First-principles data

Ag₂CrO₄ (silver chromate) (No. 227) by r2SCAN => bulk modulus K 95 GPa [lab value: Ag2CrO4 (Pnma): bulk modulus = 52 GPa (powder, 295 K, X-ray diffraction in a diamond-anvil cell to 3.5 GPa)]
AgBi₂TeS₃ (No. 166) by r2SCAN+rVV10 => bulk modulus K 55 GPa
C₁₄H₂₆CoO₆ (No. 2) by r2SCAN+rVV10 => bulk modulus K 13 GPa
Ti₂CoB₂ (No. 65) by r2SCAN => bulk modulus K 209 GPa